Compound; Space group; Case; Functional; Calculated minimum direct band gap [eV]; observed
trigonal BaTlSiH; P3m1; (112̄0)-oriented surface, film 6.8 angstroms in thickness; GLLB-SC; 1.204; -
SnSi3; Fmm2; -; optB88-vdW; 0.407; -
trigonal LaLuO₃ (lanthanum lutetium oxide); P3m1; (112̄0)-oriented surface, film 5.6 angstroms in thickness; PBE; 2.625; bulk LaLuO3 (perovskite, Pnma): optical gap 5.6 eV
orthorhombic InS; Pnnm; (001) surface, 5.9 Å film; r²SCAN+D4; 1.249; bulk InS (orthorhombic, Pnnm): smallest direct gap 2.58 eV (single crystal, 10 K, optical absorption)
wurtzite gallium(III) phosphide; P6₃mc; -; revPBE; 1.287; GaP (wurtzite, P63mc): band gap 2.13 eV (nanostructure, 4 K)
thenardite (Na2SO4); Fddd; (010) surface, 4.9 Å film; HSE03; 5.864; -
rhombohedral InGa₄P₃As₂; R3m; (112̄0)-oriented surface, film 8.0 angstroms in thickness; PBE; 1.387; -
rhombohedral LAO; -; (112̄0)-oriented surface, film 10.7 angstroms in thickness; PW91; 3.837; bulk LaAlO3 (R-3c): band gap 5.6 eV (single crystal, optical measurement)
hexagonal TiSiC₂; P6₃mc; -; LDA; 0.951; -
orthorhombic SnSeS; Imma; -; HSE06@PBE; 0.973; -
beta-gallium(II) sulfide; P6₃/mmc; nanosheet, 3-layer; HSE06; 2.949; bulk GaS (P63/mmc): smallest direct gap 2.79 eV (powder, diffuse reflectance)
hexagonal Cd₃Se₂Te; P6₃mc; (101̄0)-oriented surface, film 3.8 angstroms in thickness; PBEsol; 1.499; -
epsilon-iron monosilicide; -; -; rev-vdW-DF2; 0.188; smallest direct gap 0.07 eV (cubic FeSi (B20), single crystal, 7 K, spectroscopic ellipsometry)
orthorhombic HfZrO₄ (HZO); Pmmn; (010)-oriented surface, film 5.4 angstroms in thickness; HSE06@PBE; 4.390; -
trigonal Zn₂SSe; P3m1; -; HSE06@PBE; 2.636; -
cubic aluminum nitride; F4̄3m; -; HSE06@PBE; 5.509; AlN (F-43m): smallest direct gap 5.93 eV (film, spectroscopic ellipsometry)
BiF3; Pnma; -; PBEsol; 5.133; -
HgTe; F-43m; (110) surface, 9.2 Å film; PW91; 0.674; bulk HgTe (zincblende, F-43m): band gap 0.0 eV (298 K, zero-gap, direct)
trigonal Tl₄V₂O₇ (thallium pyrovanadate); P3̄m1; -; HSE03; 3.280; -
KYS2; R-3m; (11-20) surface, 4.1 Å film; HSE06@PBE; 4.091; -
zincblende cadmium telluride; -; (110)-oriented surface, film 14.0 angstroms in thickness; HSE06@PBE; 1.771; bulk CdTe (zincblende, F-43m): band gap 1.4 eV
ZnTe (zinc telluride); -; (101̄0)-oriented slab, ≈11 Å thick, Te → O substitution at the outermost Te sites; HSE06@PBE; 1.278; -
α-cristobalite SiO2; P41212; -; LDA; 5.322; SiO2 (P42/mnm): optical gap 8.75 eV (single crystal, 290 K, optical absorption threshold)
orthorhombic WMoSSe₃; Pmn2₁; nanosheet, 4-layer; HSE06@PBE; 1.216; -